Li3SbTe3S (R3m, no. 160) | GW (G0W0@PBEsol) | theoretical smallest direct gap 1.284 eV
YCd4SbO4 (P4/mmm, no. 123) | HSE06 hybrid DFT | theoretical smallest direct gap 0.584 eV
Na8Ti3SnO12 (C2, no. 5) | r²SCAN+D3(BJ) | theoretical smallest direct gap 3.494 eV
InScSTe2, sheet, -2% equibiaxial in-plane strain | HSE06 hybrid DFT | theoretical smallest direct gap 1.723 eV
Sn3S5Se (P3m1), -0.75% biaxial strain in the (0001) plane | HSE06@PBE | theoretical smallest direct gap 1.957 eV
WMoSe3Te (P3m1, no. 156), uniaxial strain ∥ [0001]: -2.4% | HSE06 hybrid DFT | theoretical smallest direct gap 1.812 eV
phenacite-type Ge3N4 | WC | theoretical smallest direct gap 1.876 eV
Li3As (Fm-3m, no. 225) | GW (G0W0@PBEsol) | theoretical smallest direct gap 3.281 eV
GeSiO4 (P321, no. 150) | r2SCAN meta-GGA | theoretical smallest direct gap 4.624 eV
HgZnSe2 (P3m1), +1.6% biaxial strain in the (10-10) plane, other dimensions held | HSE06 hybrid DFT | theoretical smallest direct gap 0.634 eV
HfTi3O8 (C222, no. 21) | GW (G0W0@PBEsol) | theoretical smallest direct gap 3.914 eV
cubic CsPbCl3 (Pm-3m, no. 221), +0.8% equibiaxial strain in (001) | HSE06@PBE | theoretical smallest direct gap 2.819 eV
tetragonal TlS (I4/mcm, no. 140) | HSEsol | theoretical smallest direct gap 1.489 eV [observed: TlS (TlS II, α-NaFeO2 type, R-3m): optical gap 1.0 eV (298 K, high-pressure phase retained at ambient pressure, uncertainty 0.1 eV, optical absorption)]
AgNbO3 (Cmcm, no. 63), uniaxial strain ∥ [001]: -0.5% | HSE06@PBE | theoretical smallest direct gap 2.884 eV [observed: unstrained AgNbO3 (Pbcm): band gap 2.8 eV (polycrystal, UV-vis absorption)]
In5GaP6 (Pm, no. 6), uniaxial strain ∥ [010]: -4.5% | HSE06@PBE | theoretical smallest direct gap 1.330 eV
PbZn3SeSTe2 (Cm, no. 8), in the CdZn3SeSTe2 lattice | PBE0 | theoretical smallest direct gap 2.571 eV
KAgTe (P4/nmm, no. 129), +1.5% strain along [100], no Poisson relaxation | GGA-PBE | theoretical smallest direct gap 0.716 eV
Mg2Cd2Se3Te (Pmm2) | HSE06@PBE | theoretical smallest direct gap 1.739 eV
SiGe (P-3m1, no. 164) | MS2 | theoretical smallest direct gap 0.577 eV
NaLuS2 (R-3m, no. 166) | DFT-LDA | theoretical smallest direct gap 2.930 eV
Al2AsSb (R3m) | HSE06@PBE | theoretical smallest direct gap 1.115 eV
ZrTiO4 (I-4m2, no. 119) | GW (G0W0@PBE) | theoretical smallest direct gap 4.157 eV [observed: ZrTiO4 (alloy, Pbcn): band gap 3.65 eV (diffuse reflectance at room temperature)]
Ca2SiO4 (P63mc) | r²SCAN+rVV10 | theoretical smallest direct gap 3.737 eV
In8Se5S3 (P3m1, no. 156) | PBE+D3(BJ) | theoretical smallest direct gap 0.435 eV
Pb3Zr2TiO9 (Amm2, no. 38) | r2SCAN meta-GGA | theoretical smallest direct gap 3.223 eV
Al4PAs3 (Pmm2, no. 25), +3% (001) biaxial strain, out-of-plane dimension fixed | HSE06@PBE | theoretical smallest direct gap 2.010 eV
SnMgO2, sheet | HSEsol | theoretical smallest direct gap 4.028 eV
SrFe2P4O14 (P-1), spins alternating (001) planes | HSEsol | theoretical smallest direct gap 3.726 eV | largest spin moment on one atom 4.297 μB
LuAl3O6 (R3, no. 146), +0.75% equibiaxial strain in (11-20) | PBE+D3 | theoretical smallest direct gap 4.876 eV
B1 NaH, +1% equibiaxial strain in (001) | DFT-LDA | theoretical smallest direct gap 4.401 eV
Zn3S2Se (I-4m2), -1.5% biaxial strain in the (001) plane, other dimensions held | DFT-LDA | theoretical smallest direct gap 1.786 eV
Ba2MgCl4I2 (I4/mmm, no. 139), 1.5 GPa | GGA-PBEsol | theoretical smallest direct gap 3.578 eV